First-principles data

[DFT-PBEsol] Zr₂N₂Te in No. 194, biaxially strained by -1% in the (0001) plane: near-Fermi-level density of states (DOS, window half-width ≈ 0.2 eV) = 0.123 states/eV per atom, E_strained − E_unstrained = 3.157 meV atom⁻¹, mean biaxial stress (tension positive) = -3.214 GPa
[DFT (LDA)] TiSi₃C₄ in No. 156, under an applied pressure of 2.5 GPa: theoretical minimum vertical band gap = 1.284 eV
[DFT (r2SCAN)] alpha-V₂O₅ in No. 59, biaxially strained by +3% in the (100) plane (remark: doubtful: two programs disagree under PBEsol): c = 4.508 Å, shortest O nearest-neighbour distance = 1.572 Å; vs expt.: V2O5 (Pmmn): a = 3.545, b = 11.498, c = 4.345 Å (diffraction, on the paper's own axes)
[SCAN+rVV10] L21 FeCo₂Ga, uniaxial strain ε = -0.75% along [111]: total magnetic moment per atom = 1.27 μB/atom; vs expt.: unstrained FeCo2Ga (Fm-3m): saturation moment per atom 1.26 μB
[PET-OMAD-S (machine-learned potential)] Cu2CdSiS2Te2 in Fmm2: B0 = 64 GPa
[PBE0] Li₄S₃OH₄ in No. 6: theoretical Eg = 5.02 eV
[DFT (r2SCAN)] In3Ga2Sb5 in Cm: ΔEf = -0.23 eV/atom
[DFT-PBEsol] CsScGeBr₆ in No. 149, shear strain of +1.5% between the [112̄0] and [0001] directions: E_strained − E_unstrained = 0.133 meV atom⁻¹, shear stress component = 0.074 GPa
[PET-OMat-S (machine-learned potential)] Pd₅In in No. 155: Hill shear modulus = 39.70 GPa, isotropic Young's modulus in the Voigt–Reuss–Hill (VRH) scheme = 109.2 GPa, elastic stiffness c11 = 209.6 GPa, elastic stiffness c12 = 133.0 GPa, elastic stiffness c13 = 97.71 GPa, elastic stiffness c33 = 230.4 GPa
[DFT (r2SCAN)] BaSrBiSbO₆ in No. 8: directionally averaged hole effective mass (harmonic mean) = 0.890 m_0, max. Γ phonon freq. (computed cell) = 678.6 cm-1
[hybrid DFT (HSE06)] Sc₃HfZr₂Ni₆ in No. 12: theoretical Eg = 0.00 eV
[DFT (r2SCAN)] ordered Ge₀.₅Si₀.₅C in No. 160, uniaxial strain ε = -1% along [0001]: theoretical Eg = 0.66 eV
[PBEsol+SOC] PtCuNi₂ in No. 123 (remark: doubtful: it includes the strain energy of another functional's geometry): mixing enthalpy with respect to Pm3̄m PtNi₃ and Pm3̄m PtCu₃ = 30.48 meV atom⁻¹
[DFT (r2SCAN)] Mg₂ZnCd₃O₆ in No. 1: max. Γ phonon freq. (computed cell) = 561.3 cm-1, mixing enthalpy with respect to Cc MgZn₂O₃ and Cc MgCd₂O₃ = 11.19 meV atom⁻¹
[SevenNet-l3i5 (machine-learned potential)] BiAsO₄ in No. 88: atomic volume = 13.1 Å³/atom; vs expt.: volume 12.58 Å³/atom (diffraction)
[DFT-PBEsol] Mg₆IrRh₂Cu₃ in No. 12 (remark: without LO-TO splitting): ω_max(Γ) = 337 cm-1
[DFT (r2SCAN)] Au₃CuCl₄ in No. 121: atomic volume = 24.4 Å³/atom
[DFT-PBEsol] CeSH in P63/mmc: atomic volume = 15.9 Å³/atom
[PET-OMat-S (machine-learned potential)] VNi₅ in No. 65: max. Γ phonon freq. (computed cell) = 292.9 cm-1
[hybrid DFT (HSE06)] Cr3Ge in Pm-3n, -3% biaxial strain in the (001) plane: lowest zone-centre optic mode frequency (negative when imaginary) = 156.4 cm-1
[DFT-PBEsol] ScInGa₂N₄ in No. 156, under an applied pressure of 1.5 GPa: theoretical Eg = 1.13 eV
[SevenNet-0 (machine-learned potential)] ZrMnCoGe in No. 216, (001)-plane biaxial strain: +3%, cell clamped out of plane (remark: without LO-TO splitting): ω_max(Γ) = 195 cm-1
[SevenNet-l3i5 (machine-learned potential)] GaAl₂BSb₄ in No. 6: B0 = 52 GPa
[WC] HfCuZn₂ in No. 216: near-Fermi-level density of states (DOS, window half-width ≈ 0.2 eV) = 0.334 states/eV per atom, average Fermi velocity = 7.064 10⁵ m/s
[DFT-PBEsol] Na₂CdTiO₄ in No. 82: εs = 7.2
[DFT-PBEsol] ordered ScAl₀.₂₅Ga₀.₇₅ in No. 8, under an applied pressure of 10 GPa: lowest zone-centre optic mode frequency (negative when imaginary) = -32.45 cm-1
[BEEF-vdW] Nb₃S₂ in No. 139: ΔEf = -0.77 eV/atom
[DFT-PBEsol] ordered Sr₀.₅Ca₀.₅Au in No. 38: isotropic Poisson ratio (VRH) = 0.316, aggregate compressional wave velocity VP = 3.030 km/s, transverse wave speed cT in a polycrystalline solid = 1.572 km/s, θD^el = 175.7 K
[HISS] AgCuF₆ in No. 148, biaxially strained by +2.4% in the (112̄0) plane: atomic volume = 13.3 Å³/atom
[DFT (LDA)] TlPS₂Se₂ in No. 1: CBM effective mass = 0.16 m_0
[hybrid DFT (HSE06)] ordered In₀.₂₅Al₀.₇₅As in No. 8: Al–neighbour distance averaged over the 4 closest atoms = 2.472 Å
[DFT-PBEsol] HgInF₅ in No. 63: average ε∞ = 2.977, mean long-wavelength refractive index = 1.725